Computed values

formula; space group; system; theory; remark; calculated minimum direct energy gap [eV]; measured
In₆P₅As; Pm, No. 6; +3% biaxial strain in the (001) plane; HSE06; doubtful: the step to a band edge, which was taken from another method's bands, may not hold here; 0.851; -
ordered Ga₀.₂₅Al₀.₇₅N; P3m1, No. 156; +1.5% biaxial strain in the (0001) plane; GW (G0W0 from PBE); -; 4.700; Ga0.25Al0.75N (alloy, P63mc): band gap = 5.2 eV (film, doped, 295 K, photoluminescence)
Ga₄AlAs₄Sb; Imm2, No. 44; -; PBE+D4; -; 0.347; -
MgGeO₂; Cm, No. 8; at 2 GPa; LDA; -; 1.493; -
Ruddlesden-Popper Sr₂TiO₄; I4/mmm, No. 139; +2% uniaxial strain along [100]; RPBE; -; 2.219; -
WO₂; P6₃/mmc, No. 194; -; optB88-vdW; -; 1.570; -
TiO₂-II; -; -; AM05; -; 2.754; TiO2 (anatase, I41/amd): smallest direct gap = 3.5 eV
SnGePCl; -; sheet, +0.75% biaxial strain in its plane; PBEsol; doubtful: the k-points may have missed a band edge, or a crossing of bands; 1.354; -
ordered Si₀.₅Sn₀.₅; Cm, No. 8; +1% biaxial strain in the (001) plane; PBE0; -; 1.169; -
GeSi₂O₆; C222, No. 21; -; PBE0@PBE; -; 7.392; -
MgSiN₂; P3m1, No. 156; -; GW (G0W0 from PBE); -; 3.170; MgSiN2 (Pna21): smallest direct gap = 6.35 eV (film, optical transmittance)
YSc2InN4; I-4m2; +2% biaxial strain in the (001) plane, other dimensions held; PBE; -; 0.800; -
LiSrN; P4₂/mmc, No. 131; -; PBEsol; -; 0.853; -
W3MoS4Se4; P-6m2; -; HSE06; -; 1.068; -
PbSnPAs; R3m, No. 160; -; HSE06@PBE; -; 1.084; -
ordered Ga₀.₅Al₀.₅N; R-3m, No. 166; -; HSE06; -; 4.258; -
TeSe₅; C2, No. 5; +2.4% biaxial strain in the (001) plane, other dimensions held; HSE06@PBE; -; 0.839; -
YAuO₂; P6₃/mmc, No. 194; -; SCAN; -; 2.920; -
wurtzite LiBr; -; -4.5% uniaxial strain along [1-100], other dimensions held; B3PW91; -; 6.712; unstrained LiBr (NaCl structure, Fm-3m): band gap = 7.6 eV
SnSi₂O₆; C2, No. 5; -2.25% biaxial strain in the (001) plane, other dimensions held; PBE; -; 3.596; -
NaNbO₃; R3m, No. 160; +1.5% biaxial strain in the (0001) plane; HSE06; -; 4.918; unstrained NaNbO3 (Pbcm): smallest direct gap = 4.45 eV (295 K, spectroscopic ellipsometry)
PbSnCl₄; R-3m, No. 166; -3.6% biaxial strain in the (11-20) plane; PBEsol; -; 2.979; -
LaTaO₄; P-4m2, No. 115; -; WC; -; 2.373; -
ordered Sr₀.₅Ca₀.₅S; R-3m, No. 166; -; LDA; -; 2.686; -
Ga4Al2P5As; Cm; -2% biaxial strain in the (001) plane; PBEsol; -; 1.290; -
rhombohedral Al₄C₃; -; +4.5% biaxial strain in the (11-20) plane; r2SCANh; -; 2.454; -
Cs₂AgInCl₆ double perovskite; -; -; HSE06; -; 2.418; -
ordered Si₀.₅Ge₀.₅; Pmm2, No. 25; -; PBE0@PBE; -; 1.665; -
cubic GaAs; -; -; HSE06@PBE; -; 0.854; band gap = 1.42 eV (zincblende, 300 K, spectroscopic ellipsometry)
HgAl2Te4; I-4; on the lattice of HgGa2Te4; HSE06@PBE; -; 1.943; -
Tl₂PbSnICl₅; Pmmm, No. 47; on the lattice of Cs2PbSnICl5; HSE06; -; 1.921; -
Cd4S3Te; P3m1; -; PBEsol0; -; 1.063; -